the Zn3MgO4(010) surface (Amm2) (11.5 Å film) was studied in LDA (remark: doubtful: the gap is so narrow that the bands may be crossed or inverted), where its computed band gap equals 0.10 eV. When Mg0.25Zn0.75O (alloy, wurtzite, P63mc) is measured, the band gap is 3.8 eV (film, 300 K, optical absorption).

the α-cristobalite GeO2(001) surface (P41212) (7.3 Å film) was studied in PBE, where its computed band gap equals 2.12 eV. In experiments on bulk GeO2 (rutile, P42/mnm), the band gap is 4.68 eV (10 K, optical absorption).

Within HSE06@PBE, a 2D sheet of In2TeSe (R3m) (2 layers) is found to have a computed band gap of 1.27 eV.

the cubic ZnS(110) surface (5.7 Å film) was studied in HSE06@PBE, where its computed band gap equals 3.44 eV. In the lab, bulk ZnS (zincblende, F-43m) shows a band gap of 3.8 eV (direct).

The (11-20) surface of Al3PAs2 (P3m1) (10.0 Å film) was studied in HSEsol, where its computed band gap equals 1.48 eV.

GeHf2O6 (C222) was studied in PBE, where its computed band gap equals 4.32 eV.

the cubic LuH2(110) surface (3.5 Å film) was studied in PBE, where its computed band gap equals 0.00 eV. In experiments on bulk LuH2 (Fm-3m), the band gap is 0 eV (a metal, no gap).

A 2D sheet of MoTaSe4 (Cm) (1 layer) was studied in rev-vdW-DF2, where its computed band gap equals 0.00 eV.

Sn2La3Ca (P-3m1) was studied in r2SCAN, where its computed band gap equals 0.00 eV.

Within HSE06@PBE, the NaCl-type TlBr(110) surface (13.9 Å film) is found to have a computed band gap of 3.05 eV. When bulk TlBr (Pm-3m) is measured, the band gap is 2.68 eV.

Within HSE06, the (110) surface of chalcopyrite BeSiN2 (I-42d) (8.6 Å film) is found to have a computed band gap of 4.02 eV.

Li2SbNbO6 (R3) was studied in PBE0, where its computed band gap equals 4.93 eV.

GaAl5Pt2Eu2 (Amm2) was studied in PBEsol, where its computed band gap equals 0.00 eV.

Within PBEsol, the RuZrN2(11-20) surface (R-3m) (5.0 Å film) is found to have a computed band gap of 0.00 eV.

InW (Pm-3m) was studied in PBE, where its computed band gap equals 0.00 eV.

TaGe2Sb (R3m) was studied in PBEsol, where its computed band gap equals 0.00 eV.

The (001) surface of TiAu2 (I4/mmm) (8.5 Å film) was studied in WC, where its computed band gap equals 0.00 eV.

Hf2SnSiO8 (P-1) was studied in r2SCAN, where its computed band gap equals 3.70 eV.

Within r2SCAN, the PtW(001) surface (Pmma) (19.9 Å film) is found to have a computed band gap of 0.00 eV.

A 2D sheet of Al2MgH8 (P-3m1) (3 layers) was studied in PBE+D3(BJ), where its computed band gap equals 4.51 eV.

FeTaN2 (P-6m2) was studied in PBE, where its computed band gap equals 0.00 eV.

Within revTPSS, the NaNO2(110) surface (Imm2) (15.2 Å film) is found to have a computed band gap of 2.68 eV. In the lab, bulk NaNO2 (Imm2) shows an optical gap of 3.14 eV (293.15 K, optical absorption edge).

epsilon-InSe was studied in HSE06@PBE, where its computed band gap equals 0.89 eV. In experiments on it, the band gap is 1.31 eV (4 K, near-band-edge photoluminescence peak).

the L11 PdPt(11-20) surface (8.4 Å film) was studied in LDA, where its computed band gap equals 0.00 eV.

the GaW4S8(001) surface (F-43m) (9.8 Å film) was studied in PBEsol, where its computed band gap equals 0.00 eV.

the Al2PAs(11-20) surface (R3m) (5.9 Å film) was studied in LDA, where its computed band gap equals 0.27 eV.

Within HSE06@PBE, the w-BN(11-20) surface (3.8 Å film) is found to have a computed band gap of 3.57 eV. As measured, bulk BN (hexagonal, P63/mmc) has a band gap of 5.97 eV (single crystal).

the MnP-type PtGe(001) surface (Pnma) (12.3 Å film) was studied in PBE, where its computed band gap equals 0.00 eV. Measurements on bulk PtGe (Pnma) find a band gap of 0 eV (a metal, no gap).

Within rev-vdW-DF2, a 2D sheet of Bi2Sb2SeTe5 (Pm) (2 layers) is found to have a computed band gap of 0.42 eV.

AlInSb2 (P3m1) was studied in PBEsol, where its computed band gap equals 0.41 eV.

The (11-20) surface of Mg2PCl (P3m1) (7.9 Å film) was studied in HSE06@PBE, where its computed band gap equals 2.29 eV.

Within r2SCAN+D3(BJ), VWMo2S8 (Pmm2) is found to have a computed band gap of 0.00 eV.